Computed values

Within DFT (r2SCAN), AsRuSb [P21/c, #14] is found to have a theoretical band gap E_g of 0.3 eV.
BaRuSnTc2Zr4 [P4/nmm, #129] was studied in DFT (r2SCAN), where its E_form equals -0.6 eV per atom.
Within DFT (r2SCAN), Li2Mg3P4Sn [I-42m, #121] (spin polarization neglected) is found to have an E_form of -0.7 eV per atom.
Hf3N8Y4 [P4132, #213] was studied in hybrid DFT (HSE06), where its E_form equals -1.8 eV per atom.
Within HSE06+D3, AsK [Cmcm, #63] is found to have a magnetization M of 0.0 μ_B/atom.
Within r²SCAN+rVV10, the (012) face of Ge3Ni4Si [P21/m, #11] (spin polarization neglected) is found to have an electron work function of 4.8 eV.
Within DFT (r2SCAN), Si4O7S2 [C2/c] is found to have an elastic shear modulus of 28 GPa and a Young's modulus (Y) of 63 GPa.
Al3La12N6Th [P4/mmm, #123] was studied in DFT (r2SCAN), where its ρ equals 6.33 g/cc, its cohesive energy equals 5.24 eV per atom and its DOS at E_F equals 0.474 per eV per atom.
As2O6Sr [P-31m, #162] was studied in DFT (r2SCAN), where its bulk modulus K equals 125 GPa.
Ca3CdMgO5 [Cm, #8] was studied in hybrid DFT (HSE06), where its theoretical band gap E_g equals 4.3 eV.
Within DFT (r2SCAN), AlSb3Ti5 [P63/mcm, #193] is found to have a bulk modulus K of 121 GPa.
Interstitial H in InLiNa4O4 [Pmmn, #59] was studied in the study of a defect in DD-RSH-CAM (with r²SCAN's lattice and size correction), where its H_i donor transition level below the CBM, calculated with DD-RSH-CAM equals 0.66 eV, its defect acceptor ionization energy E_A − E_V from DD-RSH-CAM equals 5.37 eV, its DD-RSH-CAM energy separation between the deepest defect level and the nearer of the VBM and CBM equals 0.66 eV and its formation energy of interstitial H⁺ with the Fermi level at the valence band maximum (DD-RSH-CAM, H2 gas reference) equals -3.68 eV.
Within r²SCAN+rVV10, Be3GeTe5 [P1, #1] is found to have a magnetization M of 0.0 μ_B/atom.
LiRh4In5 [P4/m] was studied in r²SCAN+rVV10, where its theoretical band gap E_g equals 0.0 eV.
The (10-13) surface of ScHf2N3 [P-3m1] was studied in DFT (r2SCAN), where its electron work function equals 2.7 eV.
Within DFT (r2SCAN), Ga16PbY7 [P6/mmm, #191] is found to have an average volume per atom of 21 Å^3/atom.
The (001) surface of GdSAt [Pmmn] (no spin) was studied in r²SCAN+rVV10, where its E_surf equals 0.1 J/m².
Ta3PbC2S2 [P63/mmc] was studied in DFT (r2SCAN), where its E_form equals -0.8 eV per atom.
Within DFT (r2SCAN), the (110) face of GaRh2Zn [Fm-3m, #225] is found to have an E_surf of 1.9 J/m².
RuS4Sc5 [I4/m, #87] was studied in DFT (r2SCAN), where its bulk modulus K equals 81 GPa.
Ba4Te3 [R-3m, #166] was studied in r²SCAN+rVV10, where its average surface energy of the equilibrium crystal shape equals 0.35 J/m², its ECS flatness equals 1.15, its elongation of the equilibrium crystal shape equals 1 and its energy of formation of a 5 nm nanocrystal equals -1.616 eV per atom.
Within DFT (r2SCAN), a neutral N-site vacancy in CaN2Sn [R-3m, #166] (N-rich growth conditions) is found to have a formation energy of 3.1 eV.
In experiments on FeNi (P4/mmm), the volume is 11.49 Å³/atom (diffraction). Within DFT (r2SCAN), L10 FeNi [P4/mmm, #123] is found to have an average volume per atom of 11 Å^3/atom.
Within r²SCAN+rVV10, CeTeCl [Pnma] is found to have an E_form of -2.2 eV per atom.
Ag2AsCuS4 [Pmn21, #31] was studied in hybrid DFT (HSE06), where its theoretical lowest direct bandgap equals 1.22 eV and its theoretical band gap in the presence of spin-orbit coupling equals 1.21 eV.
BeTe2Zn [I-42d, #122] was studied in hybrid DFT (HSE06), where its theoretical lowest direct bandgap equals 2.84 eV, its theoretical band gap in the presence of spin-orbit coupling equals 2.46 eV, its ρ equals 5.38 g/cc and its formation energy with respect to competing phases equals 11 meV per atom.
Within DFT (r2SCAN), Sr4As2O [P4/nmm] is found to have an E_form of -1.8 eV per atom.
LaN6Sr2W2 [I4/mmm, #139] was studied in DFT (r2SCAN), where its ρ equals 7.84 g/cc, its formation energy with respect to competing phases equals -43 meV per atom, its cohesive energy equals 5.95 eV per atom and its DOS at E_F equals 0.10 per eV per atom.
F6In2Zn [Pnma, #62] was studied in HSEsol, where its theoretical lowest direct bandgap equals 4.30 eV, its theoretical band gap in the presence of spin-orbit coupling equals 4.25 eV, its ρ equals 4.52 g/cc and its formation energy with respect to competing phases equals 35 meV per atom.
Within r²SCAN+U, V3(PO4)2 [Cmce] is found to have an E_form of -2.4 eV per atom.
The (201) surface of W2NiRu [Pmmn] (no spin) was studied in DFT (r2SCAN), where its E_surf equals 3.0 J/m².
BaN2O4SrWZr [Cc, #9] was studied in r²SCAN+rVV10, where its E_form equals -2.6 eV per atom.